Computed values

tetragonal TaNb₈ (space group #139) by SevenNet-l3i5 (machine-learned potential) -> ΔEf 0.00 eV/atom
orthorhombic Ti₃Pt₄Si₄ (space group #71) by hybrid DFT (HSE06) -> ΔEf -0.99 eV/atom
monoclinic Hf₂TiSnTe₆S₂ (space group #10) by rev-vdW-DF2 -> ΔEf -0.77 eV/atom
orthorhombic GeS₂ (space group #43) by PBEsol+D3(BJ) (remark: doubtful: it includes the strain energy of another functional's geometry) -> ΔEf -0.41 eV/atom [experiment: GeS2 (P21/c): formation enthalpy = -125 kJ/mol (at 298 K, by fluorine bomb calorimetry)]
Nb4BC (space group Fdd2) by SG4 (remark: doubtful: it includes the strain energy of another functional's geometry) -> ΔEf -0.44 eV/atom
orthorhombic Cu₅In (space group #65) by DFT-PBEsol -> ΔEf 0.02 eV/atom
MnIr3 (space group Pm-3m) by hybrid DFT (HSE06) (remark: doubtful: it includes the strain energy of another functional's geometry) -> ΔEf -0.14 eV/atom
monoclinic Ag₄SiGeTe₆ (space group #8) by DFT (r2SCAN) -> ΔEf -0.10 eV/atom
monoclinic Sr₂P₂O₇ (space group #12) by N12 (remark: doubtful: it includes the strain energy of another functional's geometry) -> ΔEf -2.79 eV/atom
rhombohedral CaPdZnGa (space group #160) by hybrid DFT (HSE06) (remark: doubtful: it includes the strain energy of another functional's geometry) -> ΔEf -0.60 eV/atom
tetragonal La₄Ni₆Pt₂SiGe₇ (space group #121) by SevenNet-0 (machine-learned potential) -> ΔEf -0.80 eV/atom
orthorhombic Sc₂InN (space group #63) by DFT-PBEsol -> ΔEf -1.26 eV/atom
monoclinic TaSn₃SSe₇ (space group #6), two-dimensional structure, 1 layer by optB88-vdW -> ΔEf -0.37 eV/atom
Rb2ZrSb2 (space group Ibam) by PET-OMat-S (machine-learned potential) -> ΔEf -0.49 eV/atom
Au4Ag3In2 (space group C2/m) by hybrid DFT (HSE06) (remark: doubtful: it includes the strain energy of another functional's geometry) -> ΔEf -0.14 eV/atom
rhombohedral CaPS₃ (space group #148) by SCAN+rVV10 (remark: doubtful: it includes the strain energy of another functional's geometry) -> ΔEf -1.25 eV/atom
tetragonal Sr₂PdNi₃As₄ (space group #115) by r2SCAN+rVV10 -> ΔEf -0.75 eV/atom
Mg4La2PtCu (space group Amm2) by hybrid DFT (HSE06) (remark: doubtful: it includes the strain energy of another functional's geometry) -> ΔEf -0.50 eV/atom
orthorhombic Co₆ZnCd₂Si₃ (space group #65) by SevenNet-0 (machine-learned potential) -> ΔEf -0.26 eV/atom
orthorhombic KAg₃ZrSe₂S₂ (space group #35) by MS-PBEl -> ΔEf -0.78 eV/atom
Cs2CaI3Cl (space group Immm) by PET-MAD-S 1.6 (machine-learned potential) -> ΔEf -2.13 eV/atom
trigonal RbNiInCl₆ (space group #149) by DFT (r2SCAN) -> ΔEf -1.50 eV/atom
monoclinic MgBeSi₂As₂P₂ (space group #5) by SCAN -> ΔEf -0.36 eV/atom
hexagonal PdAg₃ (space group #194) by r2SCAN+D3(BJ) -> ΔEf -0.07 eV/atom